Computed values

yttrium indium aluminum nitride (Y$_{2}$In$_{3}$AlN$_{6}$) (Cm, #8) (at the lattice parameters of Y$_{2}$Sc$_{3}$AlN$_{6}$) was studied in HSE06, where its calculated E$_{gap}$ equals 1.66 eV. palladium copper oxide (PdCu$_{2}$O$_{4}$) (I4$_{1}$/a, #88) was studied in GGA-PBEsol, where its heat of formation equals -0.49 eV per atom. Within GFN1-xTB (tight binding), indium gallium aluminum nitride (InGa$_{6}$AlN$_{8}$) (Cm, #8) (uniaxial strain ∥ [100]: +3%) is found to have a strain energy of 5.399 meV/atom and an axial stress under uniaxial loading (tensile positive) of 4.298 GPa. Li$_{5}$PCl$_{2}$ (R-3m, #166) (at a pressure of 6 GPa) was studied in PET-OMat-S (machine-learned potential), where its volume per atom equals 15.2 Å³ per atom. Within GGA-PBE, rock-salt LiCl (Fm-3m, #225) (under biaxial strain of +2.4% in the (110) plane) is found to have a volume per atom of 17.6 Å³ per atom. As measured, unstrained LiCl (Fm-3m) has a volume of 17.00 Å³/atom (diffraction). Within RPBE, AgHF$_{2}$ (R-3m, #166) is found to have a G$_{Hill}$ of 2.58 GPa, an E$_{Hill}$ of 7.52 GPa, a C$_{11}$ of 33.39 GPa, a C$_{12}$ of 26.14 GPa and a C$_{13}$ of 24.36 GPa. Within PET-OMat-S (machine-learned potential), titanium silicide (TiSi$_{2}$) (Fm-3m, #225) is found to have a frequency of the lowest Γ-point optical mode (negative values denote imaginary frequencies) of 235.9 1/cm. WPtS2Te2 (P-6m2) was studied in PBE+D3(BJ), where its N(E) within ~0.2 eV of E$_{F}$ equals 0.549 states/eV per atom. AgO4I (I-42m) (+1% biaxial strain in the (001) plane) was studied in HSE06+D3(BJ), where its calculated minimum direct band gap equals 2.315 eV. AgGaSeTe (P4/mmm, #123) was studied in r²SCAN, where its N(E) within ~0.2 eV of E$_{F}$ equals 0.406 states/eV per atom and its average Fermi velocity equals 8.383 10⁵ m/s. chromium iron nickel phosphide (CrFeNi$_{2}$P$_{2}$) (P-62m, #189) (under biaxial strain of +3% in the (0001) plane) was studied in GGA-PBE, where its lattice parameter a equals 5.991 Å, its c equals 6.741 Å, its mass per unit volume equals 6.827 g cm⁻³, its mean nearest-neighbor separation equals 2.308 Å, its shortest bond length from Cr to its first coordination sphere equals 2.410 Å and its longest Cr bond length in the first coordination shell equals 2.719 Å. Ti2GeSi3 (C222) (-1.2% uniaxial strain along [001]) was studied in GGA-PBE, where its N(E) within ~0.4 eV of E$_{F}$ equals 0.363 states/eV per atom, its strain energy equals 2.210 meV/atom and its axial stress under uniaxial loading (tensile positive) equals -3.595 GPa. Within vdW-DF-cx, cobalt rhodium nickel phosphide (Co$_{2}$RhNiP$_{2}$) (P-62m, #189) (at a pressure of 10 GPa) is found to have a maximum local spin moment of 0.000 Bohr magnetons. Within GGA-PBE, WMoAl10 (P312) (+4.5% shear strain between [11-20] and [1-100]) (remark: doubtful) is found to have a strain energy of 8.172 meV/atom. Within r²SCAN, a sheet of ordered MoS$_{1.5}$Se$_{0.5}$ (uniaxial strain ε$_{xx}$ = -1.5%, x ∥ shortest lattice vector) is found to have a calculated E$_{gap}$ of 1.76 eV. Mn$_{2}$SiMoO$_{7}$ (Cm, #8) was studied in MACE-MPA-0 (machine-learned potential), where its frequency of the lowest Γ-point optical mode (negative values denote imaginary frequencies) equals 93.92 1/cm.